Calculated properties

crystal & symmetry & system & experiment & method & remark & result \\
\hline
C2 Cr1 Fe1 Na6 O14 Si2 & No. 6 & - & - & MN12-SX & not the ground state & highest spin moment of any atom 4.305 μ_B \\
Cr2 Cu2 S5 Sr2 Te1 & No. 6 & on the lattice of Ba2Cu2Cr2TeS5 & - & LDA & - & highest spin moment of any atom 2.815 μ_B \\
Sc3FeO6 & Cmc21 & spins ferromagnetic & - & WC & - & highest spin moment of any atom 3.886 μ_B \\
Cu1 F4 Ge1 & No. 15 & at 9 GPa & - & AM05 & - & highest spin moment of any atom 0.626 μ_B \\
Fe1 Ni2 Pt2 Si2 & No. 12 & spins 120° spiral & - & r2SCAN & - & highest spin moment of any atom 2.754 μ_B \\
F6 Ge2 Mn1 & No. 2 & - & - & r2SCAN+rVV10 & - & highest spin moment of any atom 4.622 μ_B \\
RbPrSe2 & R-3m & +2.4% biaxial strain in the (10-10) plane & - & HSE06 & - & highest spin moment of any atom 1.913 μ_B \\
Cu2 S5 Sr2 U1 & No. 12 & - & - & MVS & - & highest spin moment of any atom 2.133 μ_B \\
Ag1 Gd1 Se2 & No. 109 & at 6 GPa & - & HSE12 & - & highest spin moment of any atom 6.872 μ_B \\
manganese silicon telluride (Mn$_{3}$Si$_{2}$Te$_{6}$) & No. 163 & - & ordered moment 4.2 μB (single crystal, for Mn, 4 K, single-crystal neutron diffraction) & HSEsol & not the ground state & highest spin moment of any atom 4.517 μ_B \\
As2 Ni3 O8 & No. 2 & - & - & r2SCAN & doubtful: the run may have ended in a false, metastable or unconverged electronic or spin state & highest spin moment of any atom 1.690 μ_B \\
SrMnWO6 & P312 & - & - & PBEsol+SOC & - & highest spin moment of any atom 2.697 μ_B; maximum absolute local orbital moment 0.023 μ_B \\
manganous oxide (MnO) & No. 8 & at 2 GPa & MnO (Fm-3m) at ambient pressure: ordered moment 5 μB (for Mn, neutron diffraction) & PBEsol & - & highest spin moment of any atom 4.001 μ_B \\
C$_{8}$H$_{12}$Cl$_{4}$N$_{4}$O$_{2}$V$_{2}$ & No. 2 & - & - & r2SCAN+rVV10 & - & highest spin moment of any atom 0.733 μ_B \\
iron triiodide (FeI$_{3}$) & No. 148 & - & - & PBEsol+SOC & - & highest spin moment of any atom 3.454 μ_B; maximum absolute local orbital moment 0.149 μ_B \\
C12H10CuN12 & P-1 & +1.5% biaxial strain in the (001) plane, other dimensions held & - & r2SCAN+D3(BJ) & - & highest spin moment of any atom 0.679 μ_B; strain energy 0.504 meV atom⁻¹; mean in-plane stress (negative in compression) 0.510 GPa \\
K2MnF4 & I4/mmm & - & ordered moment 4.5 μB (tetragonal, for Mn, neutron diffraction) & LDA+U & - & highest spin moment of any atom 4.663 μ_B \\
Fe1 La2 Li1 O6 & No. 148 & -3% biaxial strain in the (11-20) plane & - & PBEsol & not the ground state & highest spin moment of any atom 2.192 μ_B; strain energy 16.58 meV atom⁻¹; mean in-plane stress (negative in compression) -8.634 GPa \\
Ir1 Mo1 Nb2 O8 & No. 44 & - & - & sX-LDA & - & highest spin moment of any atom 1.142 μ_B \\
Cd1 Cs1 F6 Ni1 Rb1 & No. 216 & spins alternating (001) planes & - & r2SCAN & - & highest spin moment of any atom 1.756 μ_B; energy with respect to the ferromagnetically initialized state -5.04 meV per Ni atom \\
TiWAl10 & P312 & +1.5% biaxial strain in the (0001) plane & - & PBEsol & doubtful & highest spin moment of any atom 0.238 μ_B \\
RuCuF6 & P-31c & on the lattice of RuAgF6 & - & r2SCAN & - & highest spin moment of any atom 1.660 μ_B \\
Cl1 Eu1 F1 & No. 129 & +2% uniaxial strain along [001] & - & PBEsol+SOC & - & highest spin moment of any atom 6.639 μ_B; maximum absolute local orbital moment 0.056 μ_B \\
Ga1 Mn3 Se8 V1 & No. 160 & - & - & HSE06 & doubtful & highest spin moment of any atom 3.484 μ_B \\